Simulation summary

Q: What does r²SCAN give for the (10-10) face of 4H-ZnSe (3.4 Å slab)?
A: The EA is 3.4 eV.
Experimentally, ZnSe (cubic, F-43m) has an electron affinity of 4.09 eV.

Task: estimate the PET-MAD-S 1.6 (machine-learned potential) result for the (010) face of In3PAsSb in Cm (8.7 Å slab).
Answer: surface energy γ 0.5 J/m²

Task: estimate the GGA-PBE result for V substituting for Hf in a sheet of HfSTe (under +2% of biaxial strain in its plane, 8.33% V).
Answer: thickness excluding van der Waals radii 3.142 Å, avg. dopant–NN distance (3 neighbors) 2.546 Å and relative change in area per atom 0.000 %

Task: estimate the GGA-PBEsol result for orthorhombic antiperovskite Ca3NAs.
Answer: unit-cell parameter a 6.659 Å, cell length b 9.461 Å, c lattice constant 6.659 Å, ρ 3.312 g/cm³, average distance from each atom to its closest neighbor 2.513 Å and minimum distance between any two atoms 2.377 Å
As measured, it has a = 6.72, b = 9.534, c = 6.725 Å (powder diffraction, on the paper's own axes).

Q: What does HSE give for In substituting for Sn in a sheet of SnO2 (25% In)?
A: The VBM depth below vacuum is 8.8 eV.

Q: What does HSE06@PBE give for the (110) face of 3C-GaP (9.7 Å slab)?
A: The EA is 4.1 eV.
Measurements on it find an electron affinity of 3.45 eV (single crystal, (110) face, cleaved surface, approximate preliminary value, photoemission).

Q: What does GGA-PBEsol give for the (110) face of ordered Sn0.5Si0.5O2 in C2221 (10.2 Å slab)?
A: The VBM depth below vacuum is 8.4 eV.

Task: estimate the revTPSS result for ordered GaAs0.5Sb0.5 in P3m1.
Answer: calculated occupied-unoccupied gap 0.000 eV